## Au1 Hf1 Zr2 [P42/mmc]
r²SCAN results
density: 11.22 g/cm³
ΔE vs. competing phases: 17 meV/atom
energy of cohesion: 5.64 eV per atom
N(EF): 0.95 per eV per atom

## Mo1 Nb1 O6 Rb1 [Cm]
r²SCAN results
density: 4.46 g/cm³
energy of cohesion: 5.77 eV per atom

## PtAsS [P-6m2]
r²SCAN results
net spin moment: 0.00 μ_B/atom

## LiCu2Sn [P63/mmc]
PBEsol with the coupling to phonons results
electronic heat capacity coefficient γel: 2.50 mJ/(mol K²)

## lead(II) bromide (PbBr2) [Fm-3m]
DD-RSH-CAM with spin-orbit coupling results
computed excess of the smallest direct bandgap over the fundamental bandgap at the DD-RSH-CAM level: 0.81 eV

## Hg1 Ni1 [Pm-3m], compare: mixture
GGA-PBE results
equilibrium volume V0 (GGA-PBE): 15.61 Å³ per atom
GGA-PBE formation energy E_form: 0.203 eV per atom
observed: Hg1 Ni1 (P4/mmm): volume 13.99 Å³/atom (diffraction)

## K3 Nb1 O7 W1 [Cmc21]
r2SCAN+rVV10 results
enthalpy of formation: -2.55 eV per atom

## Br2 C1 Lu2 [R-3m]
r2SCAN+rVV10 results
conduction-band effective mass: 0.50 m_e

## Fe2OsIr [Fm-3m]
r²SCAN results
density: 15.51 g/cm³
energy of cohesion: 6.16 eV per atom
N(EF): 0.462 per eV per atom

## O1 Os1 P1 Pa1 [P4/nmm]
PBEsol, harmonic results
minimum PBEsol ω_opt at Γ (< 0 if imaginary): 81 1/cm
PBEsol wavenumber of the highest mode at q = 0 with no LO-TO correction: 411 1/cm
minimum phonon wavenumber over wave vectors that double the unit cell (DFT-PBEsol, negative when imaginary): -40 1/cm
largest imaginary phonon frequency from PBEsol (shown as negative, 0 if none): -40 1/cm
upper edge of the PBEsol phonon spectrum: 450 1/cm

## Ga1 Pt1 Ta1 [F-43m]
HSE results
computed minimum direct energy gap: 1.65 eV
density: 13.62 g/cm³

## LiBiCl4 [P21/c]
r2SCAN+rVV10 results
remark: without LO-TO splitting
ω_max(Γ): 293 1/cm

## copper(I) vanadate (Cu3VO4) [Pmn21]
r²SCAN results
optical dielectric constant: 9.65
frequency of the lowest-lying optic mode at the zone centre: 53 1/cm
frequency of the highest optical mode at the Γ point (LO–TO splitting included): 780 1/cm

## Cd1 Li1 O3 Tl1 [C2/m]
HSE results
computed minimum direct energy gap: 1.55 eV

## Mo8 P5 [Pm]
r²SCAN results
average volume per atom: 14.3 Å³ per atom
observed: volume 14.29 Å³/atom (diffraction)

## CuTh3PO5 [P3m1], temperature: 300
r²SCAN results
κL along the highest-κ direction at room temperature (r2SCAN, BTE): 9.83 W m-1 K-1
κL (avg., isotopically pure, 300 K, r2SCAN-BTE): 7.22 W m-1 K-1
τ_4ph⁻¹/τ_tot⁻¹ for heat-carrying modes (r2SCAN-BTE, T = 300 K): 3 %
Λ at κ_cum/κL = 0.5 (r2SCAN phonon BTE, 300 K): 40.7 nm
κ_lat along the a axis at room temperature from the phonon Boltzmann equation in r2SCAN: 9.83 W m-1 K-1
lattice contribution to the thermal conductivity along b at room temperature (Boltzmann transport, r2SCAN meta-GGA): 9.83 W m-1 K-1